Calculated properties

AlGaIn₄P₆ (space group #8) by PET-MAD-S 1.6 (machine-learned potential) -> bulk modulus 69 GPa
FeAu7 (space group I4/mmm) by PET-OMat-S (machine-learned potential) -> bulk modulus 136 GPa
CuPt₂LiO₆ (space group #155) by MACE-MPA-0 (machine-learned potential) -> bulk modulus 159 GPa
orthorhombic PtSi (space group #62) by GGA-PBE -> bulk modulus 173 GPa
Hf2TaNbN4 (space group P3m1), P3m1 order with 10% unlike pairs by PET-MAD-S 1.6 (machine-learned potential) -> bulk modulus 245 GPa
L12 FePd₃ by r²SCAN -> bulk modulus 189 GPa; vs measured: bulk modulus 183 GPa (atomically ordered cubic (Cu3Au type), high-pressure powder neutron diffraction)
RbH₈InN₄ (space group #85) by SevenNet-l3i5+D3(BJ) (machine-learned potential) -> bulk modulus 16 GPa
SnGePb₆ (space group #38) by MACE-MPA-0 (machine-learned potential) (remark: doubtful: it relaxed to a cell whose proportions differ from the given one's by over 8%) -> bulk modulus 30 GPa
WMo3S8 (space group Pmm2) by PET-OMat-S+D3(BJ) (machine-learned potential) -> bulk modulus 60 GPa
TiO2 (space group Fm-3m), on the lattice of HfO2 by GGA-PBEsol -> bulk modulus 126 GPa; vs measured: unstrained TiO2 (tetragonal): bulk modulus 210 GPa (single crystal, adiabatic, ultrasonic)
SnHfTl₄F₁₂ (space group #164) by MACE-MPA-0 (machine-learned potential) -> bulk modulus 24 GPa
Hg2SSe (space group P-4m2) by GGA-PBEsol -> bulk modulus 55 GPa
AlSc₅N₆ (space group #187) by GGA-PBEsol -> bulk modulus 174 GPa
InAlC₃N₆ (space group #161) by MACE-MPA-0 (machine-learned potential) -> bulk modulus 102 GPa
face-centered cubic Cu by r²SCAN+rVV10 -> bulk modulus 172 GPa; vs measured: bulk modulus 137 GPa (fcc, 298 K)
Ga₃As₂Sb (space group #156) by GGA-PBE -> bulk modulus 54 GPa